How well do first-principles methods describe C4H14N3O12S2Tb (P-1)?

Volume. Experiment gives 10.92 Å³/atom (100 K, diffraction). Calculations give 10.39 Å³/atom with r2SCAN+rVV10.